DFT results

β-vanadium pentoxide by r2SCAN+rVV10 → formation energy -2.49 eV/atom [experimental value: V2O5 (Pmmn): formation enthalpy -1551.3 kJ/mol (298 K)]
ZrCoGe (Pnma) by DFT (r2SCAN) → formation energy -0.68 eV/atom
rhombohedral TlAlF₆ (R3̄) by r2SCAN+rVV10 → formation energy -2.95 eV/atom
rhombohedral NaAg₂BiCl₆ (R3̄) by r2SCAN+rVV10 → formation energy -1.17 eV/atom
La3GdO6 (P3m1) by DFT (r2SCAN) → formation energy -3.67 eV/atom
1T-platinum ditelluride by r2SCAN+rVV10 → formation energy -0.43 eV/atom [experimental value: formation enthalpy -81 kJ/mol (powder, 298.15 K, calorimetry)]
BaPbGaF7 (P-1) by DFT (r2SCAN) → formation energy -3.24 eV/atom
trigonal Ba₂Ru (P3̄m1) by DFT (PBE) → formation energy 0.54 eV/atom
orthorhombic Th₂CoSi₃ (Imm2) by r2SCAN+rVV10 → formation energy -0.76 eV/atom
Rh2BeSi (P4/mmm) by DFT (r2SCAN) → formation energy -0.77 eV/atom
HgSnF6 (R-3) by DFT (r2SCAN) → formation energy -2.30 eV/atom
tetragonal PbBrF (lead fluorobromide) (P4/nmm) by DFT (r2SCAN) → formation energy -1.86 eV/atom
orthorhombic BaNiGe₂ (Cmcm) by DFT (r2SCAN) → formation energy -0.47 eV/atom
orthorhombic SrAuIn (Pnma) by r2SCAN+rVV10 → formation energy -0.73 eV/atom
orthorhombic ordered K₀.₅Li₀.₅O (Cmme) by r2SCAN+rVV10 → formation energy -1.39 eV/atom
orthorhombic CaThGe₃ (Cmcm) by DFT (r2SCAN) → formation energy -0.62 eV/atom
B2 ZrOs by DFT (r2SCAN) → formation energy -0.63 eV/atom
LuPtTe (P4/nmm) by r2SCAN+rVV10 → formation energy -1.16 eV/atom
orthorhombic TlCuBeSe₂ (Pmc2₁) by r2SCAN+rVV10 → formation energy -0.42 eV/atom
tetragonal YNi₂Ge₂ (I4/mmm) by DFT (r2SCAN) → formation energy -0.72 eV/atom
orthorhombic La₅P₄Se (Immm) by r2SCAN+rVV10 → formation energy -1.96 eV/atom
monoclinic Be₂SiO₄ (beryllium silicate) (P2₁/c) by DFT (r2SCAN) → formation energy -2.97 eV/atom [experimental value: Be2SiO4 (trigonal, R-3): formation enthalpy -2146 kJ/mol (298 K)]
rhombohedral MoO₃ (molybdenum trioxide) (R3c) by r2SCAN+rVV10 → formation energy -2.08 eV/atom [experimental value: MoO3 (orthorhombic MoO3 type, Pnma): formation enthalpy -180.3 kcal/mol (298 K)]
Mg2Hg (Pnma) by DFT (r2SCAN) → formation energy -0.23 eV/atom [experimental value: Mg2Hg (phase not stated): formation enthalpy -79.9 kJ/mol (298 K, Knudsen effusion mass spectrometry)]